## trigonal ScGe2SbSe5 (P3m1), atomically thin sheet, layer number N = 1
PBE results
m_e*: 0.36 m_e

## monoclinic ScAlO3 (C2/m)
PBEsol results
remark: doubtful: it includes the strain energy of another functional's geometry
ΔH_f: -3.3 eV atom⁻¹

## rhombohedral RbLuOS (R3m), neutral Rb self-interstitial (Rb(i)), 28-atom supercell
r2SCAN+rVV10 results
net spin magnetic moment per cell: 0.910 Bohr magnetons
highest spin moment of any atom: 0.025 Bohr magnetons

## Hf4ZrC5 (C2/m), neutral C vacancy (next to 6 Hf), 30-atom cell
PBEsol results
DOS within ~0.4 eV of E_F: 0.176 states/eV per atom

## Mg2Si (Fm-3m)
SCAN results
remark: doubtful: it includes the strain energy of another functional's geometry
ΔH_f: -0.2 eV atom⁻¹
measured: formation enthalpy = -67 kJ/mol

## HfTiSi8C10 (Cm)
revPBE results
m_e*: 0.38 m_e

## orthorhombic Sc2AlN3 (001) surface (Cmcm), 8.7 Å thick film
PBEsol results
remark: doubtful: it includes the strain energy of another functional's geometry
E_surf: 1.2 J/m2

## Ga4Al2SbPAs4 (C2)
PBE results
remark: doubtful: it includes the strain energy of another functional's geometry
enthalpy of mixing ΔH_mix from the C2 end members Ga2AlPAs2 and Ga2AlSbAs2: 2.012 meV per atom

## Cs2PdC2 (P-3m1), (11-20) surface, 5.7 Å film
MACE-MPA-0 (machine-learned potential) results
E_surf: 0.1 J/m2

## rhombohedral ordered Hg0.5Zn0.5Se (11-20) surface (R3m), 4.2 Å thick film
PBE results
mean nearest-neighbour distance: 2.465 Å
film thickness (nucleus to nucleus): 2.754 Å
shortest interatomic distance d_min: 2.400 Å

## monoclinic GaAl2N3 (Cm)
PBE results
calculated max. energy gap near E_F: 3.128 eV
calculated HOMO-LUMO energy gap ΔE_HL: 3.128 eV
measured: GaAl2N3 (alloy, P63mc): band gap = 4.87 eV (film, optical transmittance and reflectance)

## RbNaMg2F6 (P4/mmm)
PBE results
D_calc: 3.425 g/cm3
mean nearest-neighbour distance: 2.179 Å
average distance between Rb and its 12 nearest neighbours: 2.884 Å
average distance between Na and its 12 nearest neighbours: 2.823 Å

## CdI2-type HfS2, atomically thin sheet, 2-layer-thick film
vdW-DF-cx results
CBM depth below vacuum: 5.3 eV

## orthorhombic IrPd2 (010) surface (Cmmm), 11.6 Å thick film
PBE results
work function φ: 5.3 eV

## monoclinic ScBN2 (C2/m)
BLYP results
DOS within ~0.2 eV of E_F: 0.106 states/eV per atom

## B2 FeAl (110) surface, 8.3 Å thick film
PBEsol results
E_surf: 2.3 J/m2